formula, symmetry, system, theory, volume [Å³/atom], measured
Lu2Ru3Si5, "Ibam, orthorhombic", -, revPBE, 16.2, Lu2Ru3Si5 (P4/mnc): volume 15.69 Å³/atom (diffraction)
BaPd2P2, P4/mmm, at 0.5 GPa, DFT (PBE), 20.9, -
AsHgIZn, "P3m1, trigonal", -, PET-MAD-S 1.6+D3(BJ) (machine-learned potential), 28.9, -
TaSbO5, Cmcm, -, DFT (PBEsol), 13.7, -
Sb, Pm-3m, at 2 GPa, DFT (PBE), 28.9, Sb (Pm-3m) at ambient pressure: volume 31.55 Å³/atom (diffraction)
ordered In0.25Ga0.25Al0.5P, "P-42m, tetragonal", -3.6% [001] uniaxial strain, DFT (PBE), 21.8, -
AgAl6Co3Ir2, "P-3m1, trigonal", -, PET-OMat-S (machine-learned potential), 13.2, -
HfN3TiZr, "I4mm, tetragonal", +1.5% isotropic strain within the (100) plane, SevenNet-l3i5 (machine-learned potential), 11.5, -
CrN2Ru, "P3m1, trigonal", -, DFT (PBE), 11.0, -
spinel ZnIn2O4, Fd-3m, +2% uniaxial strain along [111], CHGNet 0.3.0 (machine-learned potential), 13.3, -
ordered Ta0.25Nb0.75N, "C2/m, monoclinic", -, PET-OMat-S (machine-learned potential), 11.0, -
MnNNaO4, "Pnma, orthorhombic", -, PBE+U, 10.6, -
beta-indium monoselenide, -, -, r2SCAN+rVV10, 29.7, -
ordered Sn0.5Ge0.5Se0.5Te0.5, "R3m, rhombohedral", +1.5% isotropic strain within the (0001) plane, DFT (PBEsol), 26.7, -
La2LuO6Y, "P3m1, trigonal", "P3m1 ordering, 10% unlike pairs", DFT (PBE), 14.9, -
CoFe3, "R-3m, rhombohedral", -, DFT (PBE), 10.8, -
NiSi4Ti3, "Pm, monoclinic", -, r2SCAN meta-GGA, 14.1, -
CuO6Sn2Zn, "R3, rhombohedral", -, r2SCAN meta-GGA, 11.3, -
MoPtSe3Te, "P3m1, trigonal", -, PBE+D3(BJ), 21.0, -
copper monoselenide (CuSe), "Fm-3m, cubic", -, PBE+D3(BJ), 16.3, CuSe (P63/mmc): volume 19.31 Å³/atom (diffraction)
Ta2HfSi6, C222, -, MACE-MPA-0 (machine-learned potential), 15.0, -
ordered Mn3Sn0.5Ge0.5C, "P4/mmm, tetragonal", -, PET-OMat-S (machine-learned potential), 11.4, -
MgHf2O5, Cmcm, -, SevenNet-0 (machine-learned potential), 13.5, -
Al3C3Sc, "P63/mmc, hexagonal", +1% [0001] uniaxial strain, CHGNet 0.3.0 (machine-learned potential), 11.8, unstrained Al3C3Sc (P63/mmc): volume 11.68 Å³/atom (diffraction)
CdMg6Sn, "P4/mmm, tetragonal", -, DFT (PBE), 22.4, -
Hf5Te4, "I4/m, tetragonal", -, DFT (PBEsol), 23.3, -
L12 FeNi3, "Pm-3m, cubic", -, DFT-LDA, 10.2, volume 11.14 Å³/atom (diffraction)
HfWVC3, P-3m1, at 15 GPa, MACE-MPA-0 (machine-learned potential), 10.1, -
AgInPBr, P2/m, at 1.5 GPa, PET-OMAD-S (machine-learned potential), 21.2, -
Al3BN4, P-43m, -, PBE+D4, 9.2, -
Al8TaTi3, "Imm2, orthorhombic", +2% isotropic strain within the (010) plane, DFT (PBEsol), 16.0, -
Br4CsFe, "P4/mmm, tetragonal", -, DFT (PBEsol), 34.5, "Br4CsFe (Pnma): volume 36.72 Å³/atom (299 K, diffraction)"